DFT results

1. AlGeSe in P-3m1: r²SCAN electron effective mass m* 0.36 m0
2. Ca2PtO4 in Cmmm: GGA-PBEsol average phonon linewidth-to-frequency ratio at 300 K from the Boltzmann transport equation with PBEsol 1.2 %, phonon thermal conductivity κ<sub>ph</sub> in the direction of poorest heat conduction at 300 K calculated with PBEsol 11.58 W/(m·K), lattice thermal conductivity anisotropy ratio (max/min) at 300 K in PBEsol 3.4, largest principal value of the PBEsol BTE lattice thermal conductivity tensor at 300 K 39.18 W/(m·K), Λ<sub>50</sub> (PBEsol phonon BTE, 300 K) 50.6 nm, κ<sub>l</sub>,avg (300 K, isotopically pure, BTE, PBEsol) 21.44 W/(m·K)
3. Zr5Ir3N in I4/mcm: r²SCAN mass density 10.62 g/cm^3, E<sub>hull</sub> (compound itself excluded from the hull) 176 meV atom⁻¹, E<sub>coh</sub> per atom 7.04 eV per atom, density of states at the Fermi level 0.66 per eV per atom
4. TiO2-II in Pbcn: r²SCAN cell volume per atom 10.2 Å³/atom [experiment: TiO2 (P42/mnm): volume = 10.40 Å³/atom (diffraction)]